With RPBE, we obtain for PbFeO$_4$B in Pnma a calculated bandgap energy of 0.7 eV. Calculations on KCN in Pmmn with r²SCAN0 yield a calculated bandgap energy of 8.0 eV. Calculations on the lithium hydride LiH in Fm-3m with rVV10 yield a calculated bandgap energy of 3.2 eV. With evGW0, we obtain for monoclinic Ga$_2$Se$_3$ (on the r2SCAN structure) a calculated bandgap energy of 2.6 eV. Measurements on it find a band gap of 1.98 eV (β, 300 K, electrical). Calculations on Ga$_3$Pr$_3$Ge$_2$O$_{10}$S$_3$ in P-62c with hybrid DFT (HSE06) (remark: 4f levels left out) yield a calculated bandgap energy of 4.6 eV. Calculations on the barium lanthanum indium sulfide BaLa$_2$In$_2$S$_7$ in Pbam (on the r2SCAN structure) with DD-RSH-CAM with spin-orbit coupling yield a calculated bandgap energy of 2.6 eV. Calculations on Nb$_3$Se$_5$Cl$_7$ in P2$_1$/m with r²SCAN0 yield a calculated bandgap energy of 3.2 eV. As measured, Nb3Se5Cl7 (P21/m) has a band gap of 1.49 eV (monoclinic, 300 K). With r²SCANh, we obtain for CsCl-type AuCs in Pm-3m a calculated bandgap energy of 1.6 eV. Experiment gives it an optical gap of 2.5 eV (strong excitonic absorption threshold, weaker absorption at lower energies, optical absorption). Calculations on tetragonal BiOI (on the r2SCAN+rVV10 structure) with PBE0 yield a calculated bandgap energy of 3.0 eV. As measured, it has a band gap of 1.77 eV. Calculations on ThOS in P4/nmm (on the r2SCAN structure) with r²SCAN0 yield a calculated bandgap energy of 3.0 eV. Experimentally, it has a band gap of 2.22 eV (single crystal, single-crystal optical absorption). With TASK, we obtain for the nickel niobium oxide NiNb$_2$O$_6$ in Pbcn (on the r2SCAN+U structure) a calculated bandgap energy of 2.3 eV. In experiments on NiNb2O6 (Pbcn), the band gap is 2.2 eV (columbite-type orthorhombic). Calculations on Sr2Si5N8 in Pmn21 with r²SCANh yield a calculated bandgap energy of 4.5 eV. As measured, it has a band gap of 4.68 eV (orthorhombic, powder, diffuse reflection spectroscopy). Calculations on delafossite CuFeO2 in R-3m with r²SCANh yield a calculated bandgap energy of 1.6 eV. Experimentally, CuFeO2 (R-3m) has a band gap of 1.5 eV (delafossite). With QSGW, we obtain for the cesium yttrium mercury selenide CsYHgSe$_3$ in Cmcm (on the r2SCAN+rVV10 structure) a calculated bandgap energy of 3.3 eV. Measurements on CsYHgSe3 (Cmcm) find a band gap of 2.54 eV (single crystal, (001) face, single-crystal optical absorption). Calculations on alpha-FeP$_4$ in P2$_1$/c with r²SCAN0 yield a calculated bandgap energy of 2.8 eV. In the lab, FeP4 (P21/c) shows a band gap of 0.32 eV (monoclinic, 300 K, thermal gap, twice the resistivity activation energy, resistivity vs temperature). With revTPSS, we obtain for the neodymium telluride Nd$_2$Te$_3$ in Pnma (remark: 4f levels left out) a calculated bandgap energy of 0.0 eV. Measurements on Nd2Te3 (phase not stated) find a band gap of 0.8 eV.